Sb substituting for Ge in a sheet of GeSc2Te4 (1 in 4) was studied in PBEsol, where its lattice constant a equals 4.121 Å, its height between the outermost atoms equals 10.39 Å, its mean distance from the doped site to its 6 nearest neighbours equals 3.042 Å and its change in area per atom equals 0.598 %.
CuAu-type In$_{0.5}$Ga$_{0.5}$P was studied in PBEsol, where its lattice constant a equals 3.989 Å and its lattice constant c equals 5.688 Å.
Within PBE, ZrWGa$_{6}$ (C2/m) is found to have a lattice constant a of 9.643 Å, a lattice constant b of 3.866 Å, a lattice constant c of 7.682 Å and a β of the conventional cell of 113.3 °.
P substituting for O in alpha-NaFeO2 (R-3m) (1 in 14) was studied in PBE (remark: not the ground state), where its lattice constant a equals 3.112 Å, its lattice constant c equals 16.42 Å, its mean distance from the doped site to its 3 nearest neighbours equals 2.259 Å and its change in volume per atom equals 4.552 %.
Within PBEsol, hafnium substituting for niobium ($\mathrm{Hf_{Nb}}$) (site 5 of 6) in ordered NbAs$_{0.5}$P$_{0.5}$ (Cm) (with 8.33% hafnium) is found to have a lattice constant a of 12.00 Å, a lattice constant b of 3.372 Å, a lattice constant c of 10.21 Å, a mean distance from the doped site to its 6 nearest neighbours of 2.609 Å and a change in volume per atom of 0.991 %.
Within PBEsol, Heusler VMn2Al (Fm-3m) (remark: doubtful) is found to have a lattice constant a of 5.741 Å, a density of 6.592 g/cm³, a mean distance to the nearest neighbour of 2.486 Å and a shortest distance between two atoms of 2.486 Å. When it is measured, a = 5.897 Å.
Na$_{3}$Cl$_{2}$Br (P$\bar{6}$m2) was studied in PBE, where its lattice constant a equals 4.012 Å and its lattice constant c equals 10.65 Å.
Nb2CN (P3m1) was studied in PBE, where its lattice constant a equals 3.302 Å, its lattice constant c equals 5.806 Å, its density equals 6.418 g/cm³, its mean distance to the nearest neighbour equals 2.033 Å and its shortest distance between two atoms equals 2.033 Å.
Within PBE, BaAl$_{2}$Si$_{2}$ (Pnma) is found to have a lattice constant a of 10.14 Å, a lattice constant b of 4.261 Å, a lattice constant c of 10.94 Å, a density of 3.478 g/cm³, a mean distance to the nearest neighbour of 2.690 Å and a shortest distance between two atoms of 2.524 Å. As measured, it has a = 10.074, b = 4.226, c = 10.865 Å (10 K, diffraction, on the paper's own axes).
Within r2SCAN, Hf$_{3}$As$_{2}$S$_{3}$ (P$\bar{6}$2m) is found to have a lattice constant a of 7.155 Å and a lattice constant c of 3.696 Å.
Within LDA, Cs$_{2}$Ge$_{2}$Cl$_{3}$Br$_{3}$ (Cm) is found to have a lattice constant a of 7.472 Å, a lattice constant b of 7.462 Å, a lattice constant c of 10.52 Å, a density of 4.287 g/cm³, a mean distance to the nearest neighbour of 2.763 Å and a β of the conventional cell of 90.30 °.
Within PBE+D3(BJ), zinc substituting for indium ($\mathrm{Zn_{In}}$) in ordered In$_{0.25}$Ga$_{0.75}$Se (P3m1) (1-in-4 replacement) is found to have a lattice constant a of 3.841 Å, a lattice constant c of 15.82 Å, a mean distance from the doped site to its 4 nearest neighbours of 2.449 Å and a change in volume per atom of -1.907 %.
Within PBE, Si substituting for Ge in ZnIn2GeO6 (R-3) (1 in 4) is found to have a lattice constant a of 5.401 Å, a lattice constant c of 13.56 Å, a mean distance from the doped site to its 6 nearest neighbours of 1.835 Å and a change in volume per atom of -1.720 %.
CoNi$_{2}$Fe$_{3}$ (P3m1) was studied in PBEsol, where its lattice constant a equals 3.941 Å and its lattice constant c equals 4.844 Å.
BaPbZr$_{2}$O$_{6}$ (P4/mmm) was studied in LDA, where its lattice constant a equals 4.118 Å, its lattice constant c equals 8.230 Å, its density equals 7.410 g/cm³, its mean distance to the nearest neighbour equals 2.224 Å and its mean distance from Pb to its 12 nearest neighbours equals 2.906 Å.
HfTaSi (Fmmm) was studied in PBE, where its lattice constant a equals 5.155 Å, its lattice constant b equals 8.823 Å and its lattice constant c equals 9.121 Å.